According to EAM (force field), orthorhombic Pb4Pd in Ccce (-0.5% uniaxial strain along [010]) has a volume per atom of 28.9 A^3/atom.

When ZnS (F-43m) is measured, the volume is 19.84 Å³/atom (diffraction). At the PBEsol level, sphalerite (zinc(II) sulfide) shows a volume per atom of 19.2 A^3/atom.

According to WC, trigonal Al3As2P in P3m1 has a volume per atom of 22.1 A^3/atom.

In the lab, unstrained CdGeP2 (I-42d) shows a volume of 22.15 Å³/atom (diffraction). According to PBEsol, rhombohedral cadmium germanium phosphide (CdGeP2) in R3m (+3% biaxial strain in the (0001) plane) has a volume per atom of 23.7 A^3/atom.

According to r2SCAN, Ba3ZrTi2O9 in Amm2 has a volume per atom of 13.8 A^3/atom.

According to PBE, monoclinic CSi11 in Pm (-1% biaxial strain in the (001) plane) has a volume per atom of 18.2 A^3/atom.

According to PBE, monoclinic Ag2Au3In2Sb3 in C2/m has a volume per atom of 24.6 A^3/atom.

At the optB88-vdW level, trigonal SSeZr in P3m1 shows a volume per atom of 24.2 A^3/atom.

According to PET-OMAD-S (machine-learned potential), orthorhombic GeNiPdSi in Pmn2_1 (+3% biaxial strain in the (001) plane) has a volume per atom of 14.2 A^3/atom.

According to r²SCAN+D3(BJ), monoclinic AsGaInP in Cm has a volume per atom of 23.8 A^3/atom.

At the PBEsol level, rhombohedral As4BGa3 in R3m shows a volume per atom of 20.4 A^3/atom.

At the PBE level, orthorhombic MgO3Zn2 in Cmc2_1 (+0.8% uniaxial strain along [010]) shows a volume per atom of 12.4 A^3/atom.

At the PBEsol level, rhombohedral C2Hf4N3Ta in R-3m (+0.8% biaxial strain in the (0001) plane) shows a volume per atom of 11.5 A^3/atom.

At the r2SCAN level, hexagonal Al3C5Zr3 in P6_3/mmc (at 1.5 GPa) shows a volume per atom of 12.1 A^3/atom.

At the PBE level, HfZrTi2O8 in I-4 shows a volume per atom of 10.9 A^3/atom.

According to PET-OMAD-S (machine-learned potential), cubic AgBiI6K2 in Fm-3m has a volume per atom of 41.9 A^3/atom.

Experimentally, unstrained WP2 (C2/m) has a volume of 14.60 Å³/atom (diffraction). At the PET-MAD-S 1.6 (machine-learned potential) level, monoclinic tungsten diphosphide (-1.2% uniaxial strain along [001]) shows a volume per atom of 14.6 A^3/atom.

At the EAM (force field) level, rhombohedral Al2Cu5Ni in R-3m (-3% biaxial strain in the (11-20) plane) shows a volume per atom of 12.6 A^3/atom.

According to PET-OMat-S (machine-learned potential), trigonal Al2Ga3N6Sc in P31m (-0.5% biaxial strain in the (0001) plane) has a volume per atom of 11.7 A^3/atom.

At the GFN1-xTB (tight binding) level, rhombohedral As5B4In in R3m shows a volume per atom of 14.9 A^3/atom.

At the PBE level, CaCuV4O12 in P-1 (-0.75% biaxial strain in the (001) plane) shows a volume per atom of 13.8 A^3/atom.

At the PBE level, orthorhombic NiRb2Te2 in Immm (-2% uniaxial strain along [010]) shows a volume per atom of 34.5 A^3/atom.

According to PBEsol, orthorhombic As2Ga3Sb in Imm2 (+0.75% biaxial strain in the (001) plane) has a volume per atom of 24.7 A^3/atom.

At the PBE+D3(BJ) level, Hf2S2SeTe in P3m1 shows a volume per atom of 23.8 A^3/atom.